crystal  space group  system  method  result  experimental value
ZrPdAs  P-62m  no spin  r2SCAN  ΔE_f -0.97 eV per atom  -
tetragonal FeBr2 (iron dibromide)  I-42d  -  r²SCAN+U+rVV10  net magnetization 0.00 Bohr magnetons per atom  FeBr2 (P-3m1): saturation moment per atom = 1.416 μB (in a saturating field, 4.2 K, magnetization above the metamagnetic transition at 3.15 T)
Mn2CuGa  P4/nmm  -  r²SCAN+rVV10  theoretical electronic band gap 0.00 eV  -
trigonal Mn3Se4Te2  P3m1  -  r²SCAN+rVV10  D_calc 6.02 g cm⁻³; energy above the lowest-energy combination of other phases 58 meV atom⁻¹; atomization energy per atom 3.49 eV per atom; total DOS at the Fermi energy 0.36 per eV per atom  -
rhombohedral CrF6Zn  R-3  -  r2SCAN  net magnetization 0.25 Bohr magnetons per atom  -
tetragonal Li3S4Ta  P42/nmc  -  r2SCAN  theoretical direct gap E_g^dir 1.95 eV  -
cubic rubidium cadmium trichloride  -  -  r2SCAN  bulk modulus K 36 GPa  -
Ca4Y2Th2Te11  P-3m1  -  r²SCAN+rVV10  net magnetization 0.00 Bohr magnetons per atom  -